With PBEsol, we obtain for the (001) surface of MnP-type nickel germanide (11.5 Å film) an E_surf of 1.68 J/m2. Calculations on the (11-20) surface of SrBi2O6 in P-31m (11.1 Å film) with vdW-DF-cx yield a VBM depth below vacuum of 7.00 eV. Calculations on Ge on the Ga site (site 2 of 2) in In2Ga2SSe3 in P3m1 (1 in 8) with r2SCAN+rVV10 yield an energy of substitution of 1.72 eV. With r2SCAN, we obtain for a two-dimensional structure of BiSb3Se4Te2 in Pm (2 layers) a hole effective mass (harmonic mean over directions) of 1.424 m_e. With PBE+D3(BJ), we obtain for SnGe3Si2N8 in Pm a computed largest energy gap near the Fermi level of 2.072 eV and a computed gap between the highest occupied and lowest unoccupied levels of 2.072 eV. Calculations on Ag substituting for Cd (next to 1 Se and 3 Te) in Cd2HgSeTe2 in P3m1 (1 in 8) with r2SCAN yield a cell parameter a of 4.525 Å, a c lattice constant of 11.16 Å, an average of the 4 shortest interatomic distances from the doping site of 2.716 Å and a ΔV/V (per-atom volumes) of -1.168 %. Calculations on WMoO6 in Cmm2 with HSE06 yield a computed energy band gap of 2.20 eV. With PBEsol, we obtain for the (101) surface of stishovite (silica) (4.5 Å film) a CBM depth below vacuum of 2.30 eV. When SiO2 (phase not stated) is measured, the electron affinity is 0.9 eV. Calculations on the (001) surface of tantalum hemicarbide in Pbcn (8.1 Å film) with PBEsol yield a WF of 3.70 eV. Calculations on PbBrI in R3m with rev-vdW-DF2 yield a volume per atom of 39.0 Å³/atom. With LDA, we obtain for a two-dimensional structure of GeSb2STe3 in R3m (1 layer) a formation enthalpy of -0.09 eV per atom. Calculations on delta′-niobium nitride in P6_3/mmc with PBEsol yield a N(E) within ~0.2 eV of E_F of 0.212 states/eV per atom and an average electron speed at the Fermi level of 4.487 10⁵ m/s. Calculations on PtAgCu3 in R3m with SevenNet-0 (machine-learned potential) yield a lowest q = 0 optical phonon frequency ν_opt (minus sign if imaginary) of 44.03 cm-1. With PBE, we obtain for Ag on the Li site in Li4SrS2Br2 in P4/mmm (1 in 16) a cell parameter a of 4.457 Å, a c lattice constant of 10.93 Å, an average of the 2 shortest interatomic distances from the doping site of 2.371 Å and a ΔV/V (per-atom volumes) of 0.972 %. With PET-OMat-S (machine-learned potential), we obtain for indium in I-43d a volume per atom of 27.8 Å³/atom. As measured, In (I4/mmm) has a volume of 26.14 Å³/atom (diffraction). With PET-OMat-S (machine-learned potential), we obtain for GeCrTe3 in R-3 (remark: doubtful: it includes the strain energy of another functional's geometry) a formation enthalpy of -0.15 eV per atom.